{"formula": "PbVO3", "sg": "#99", "case": "biaxial ε_∥ = +2.25%, (001) plane", "expt.": "unstrained PbVO3 (P4mm): volume 13.49 Å³/atom (293 K, diffraction)", "xc": "r²SCAN", "volume [Å³/atom]": 13.5}
{"formula": "CuTaO3", "sg": "#63", "xc": "PW91", "remark": "doubtful: it relaxed to a cell whose proportions differ from the given one's by over 8%; without LO-TO splitting", "highest zone-center phonon [cm-1]": 819}